First-principles data

SrNi2F8 [I422] by PBE+U → a 5.363 Å, c-axis length 11.28 Å
Ti2IrAl3 [Cmmm] by vdW-DF-C09 (remark: doubtful: it includes the strain energy of another functional's geometry) → formation enthalpy -0.6 eV/atom
Ti4PtNiAl6 [Imm2], -0.5% biaxial strain in the (001) plane by DFT-r2SCAN → distance from Ti to its farthest first-shell neighbor 2.937 Å, strain along the (001) plane normal 0.406 %
ordered Ba0.5Sr0.5TiO3 [P4/mmm], lattice parameters set to BaSrZr2O6 values by r²SCAN+rVV10 → calculated lowest direct bandgap 1.851 eV [experiment: Ba0.5Sr0.5TiO3 (alloy, Pm-3m): smallest direct gap = 3.96 eV (film, optical transmittance)]
Pb2MgSTeSe [Cm] by rVV10 (remark: doubtful: it includes the strain energy of another functional's geometry) → formation enthalpy -0.7 eV/atom
Fe2MnPd [Fm-3m] by MS-PBEl → average volume per atom 13 Å^3/atom
Ba2Ag3Se2S2 [I4/mmm] by DFT-r2SCAN → a 4.834 Å, c-axis length 19.41 Å, density ρ 6.006 g/cm^3, mean nearest-neighbor separation 2.755 Å
Ag3Cu3Ga2 [Pmmm] by PET-OMat-S (machine-learned potential) → incompressibility 99 GPa
ordered Fe3Al0.5Ga0.5Si2 [P6/mmm] by DFT-PBEsol → shear sound speed (polycrystalline) 4.276 km s⁻¹, Debye temperature ΘD from the average sound velocity 601.0 K
YInCO [P63mc] by DFT-PBEsol → 193 nm extinction coefficient 1.929
Hf5Al2N3 [R-3m], +1% uniaxial strain parallel to [11-20] by DFT-PBEsol → calculated bandgap 0.0 eV
Mn2Cl2BrI [R3m], +1% uniaxial strain along [0001] by r²SCAN+rVV10 → average electron effective mass 1.67 m_e
YTaO4 [Cmc21], +1.5% uniaxial strain parallel to [001] by DFT-PBEsol → strain energy 1.693 meV atom⁻¹, σ (uniaxial, tension positive) 2.979 GPa
hcp Nb [P63/mmc] by HISS → calculated bandgap 0.0 eV [experiment: Nb (phase not stated): band gap = 0 eV (a metal, no gap)]
Fe3PtNi12 [P4/mmm] by DFT-PBEsol → elastic constant C13 184.8 GPa, elastic constant C33 315.6 GPa, elastic constant C44 145.2 GPa, largest atomic spin magnetic moment 2.885 Bohr magnetons, Poisson's ratio (Hill) 0.299, longitudinal wave velocity of the polycrystalline aggregate 6.035 km s⁻¹
Ta2Re4W [C2/m] by DFT-HSE06 → average volume per atom 16 Å^3/atom
CsTcF6 [R-3m], -3% isotropic strain within the (0001) plane by PBEsol+DMFT → largest persistent d-electron local moment in the paramagnet 1.809 Bohr magnetons, maximum equal-time d-shell moment 2.152 Bohr magnetons
GaAl4N2P3 [I-4m2] by PET-OMAD-S (machine-learned potential) → elastic constant C44 73.05 GPa, Poisson's ratio (Hill) 0.294, Vickers hardness predicted by an empirical model 8.092 GPa, longitudinal wave velocity of the polycrystalline aggregate 7.628 km s⁻¹, shear sound speed (polycrystalline) 4.120 km s⁻¹, Debye temperature ΘD from the average sound velocity 546.7 K
MnH12TeO9 [R3], at p = 3 GPa by TPSS → calculated bandgap 2.9 eV
thortveitite (Sc2Si2O7) [C2/m] by LAK → average volume per atom 12 Å^3/atom [experiment: volume = 11.47 Å³/atom (diffraction)]
ordered Hf0.25Ti0.75O2 [Cm], +2% isotropic strain within the (100) plane by DFT-PBEsol → strain energy 7.372 meV atom⁻¹, average in-plane stress (σxx + σyy)/2 (tensile > 0) 5.062 GPa
CdZr2Mo [P4/mmm] by PET-OMat-S (machine-learned potential) → formation enthalpy -0.1 eV/atom
Ba2Mg5Si3 [P4mm] by DFT-r2SCAN → density ρ 3.127 g/cm^3, mean nearest-neighbor separation 2.856 Å, a 4.646 Å, c-axis length 11.82 Å, average distance from the Ba site to the atoms in its nearest-neighbour shell 3.575 Å
Cr2GeN [P63/mmc], lattice parameters set to Ti2GeN values by v2-sregTM → total magnetic moment per atom 1.2 Bohr magnetons per atom
In3AlGa2P3Sb3 [P31m], P31m configuration, 67% heteroatomic pairs by DFT-r2SCAN → calculated bandgap 0.3 eV
ordered In0.75Ga0.25P [I-42m] by PET-OMat-S+D3(BJ) (machine-learned potential) → average volume per atom 24 Å^3/atom
TiSnPtS6 [P3m1], +1.6% isotropic strain within the (0001) plane by rev-vdW-DF2 (remark: doubtful: the gap is so narrow that the bands may be crossed or inverted) → calculated lowest direct bandgap 0.201 eV
Fe2AsBr [R3m] by MACE-MPA-0 (machine-learned potential) (remark: not the ground state; doubtful: it relaxed to a cell whose proportions differ from the given one's by over 8%) → elastic constant C44 17.95 GPa, Poisson's ratio (Hill) 0.310, longitudinal wave velocity of the polycrystalline aggregate 3.537 km s⁻¹, shear sound speed (polycrystalline) 1.856 km s⁻¹, Debye temperature ΘD from the average sound velocity 232.1 K
V2GaC MAX phase, -2.4% isotropic strain within the (10-10) plane by HSEsol → density of states within about 0.2 eV of the Fermi energy 0.406 states/eV per atom, strain energy 19.34 meV atom⁻¹, average in-plane stress (σxx + σyy)/2 (tensile > 0) -11.88 GPa
Mg3Zn3S4Se2 [P3m1], +2% uniaxial strain along [1-100] by DFT-r2SCAN → direction-averaged hole mass mh (harmonic mean) 0.496 m_e, strain energy 1.924 meV atom⁻¹, σ (uniaxial, tension positive) 1.424 GPa
VWAs2 [Pmc21] by DFT-PBEsol → average volume per atom 15 Å^3/atom
WNb2Ge2Si4 [C2/m] by PET-MAD-S 1.6 (machine-learned potential) (remark: without LO-TO splitting) → maximum zone-center phonon frequency (no LO-TO splitting) 353 cm⁻¹